DFT results

formula; symmetry; functional; remark; result; experiment
Ga4Al3InO12; R3; r²SCAN; doubtful: it includes the strain energy of another functional's geometry; heat of formation -2.50 eV atom⁻¹; -
stishovite (silicon dioxide); P42/mnm; SCAN; -; calculated band gap 6.40 eV; optical gap 8.75 eV (single crystal, 290 K, optical absorption threshold)